Computed values

| Crystal | Space group | Case | Theory | Remark | Result | measured |
|---|---|---|---|---|---|---|
| C10H6Se2 | P-1 | external pressure of 1 GPa | rVV10 | - | volume 11.0 Å³/atom | C10H6Se2 (P-1) at ambient pressure: volume 12.25 Å³/atom (298 K, diffraction) |
| MoS2Se2Ti | P3m1 | - | LDA | - | volume 18.6 Å³/atom | - |
| ScSbSe3 | - | sheet, +1.6% biaxial strain in its plane | PBEsol | doubtful | electron affinity 5.21 eV | - |
| C3Br3N3 | C2/c | - | LDA | doubtful | mean electron mass 1.82 m_e | - |
| Hg2Pb4Se3Te3 | Cm | external pressure of 1.5 GPa | EV93 | - | density of states within about 0.4 eV of the Fermi level 0.185 states/eV per atom | - |
| GaInO6Sc2 | R3 | +0.75% uniaxial strain parallel to [11-20] | r2SCAN | - | volume 11.6 Å³/atom | - |
| CoCuIrW | F-43m | - | WC | doubtful | density of states within about 0.2 eV of the Fermi level 0.575 states/eV per atom; largest spin moment on one atom 0.935 μB | - |
| wurtzite manganese sulfide | - | external pressure of 2 GPa | mBEEF | not the ground state | volume 22.0 Å³/atom | MnS (F-43m) at ambient pressure: volume 21.95 Å³/atom (diffraction) |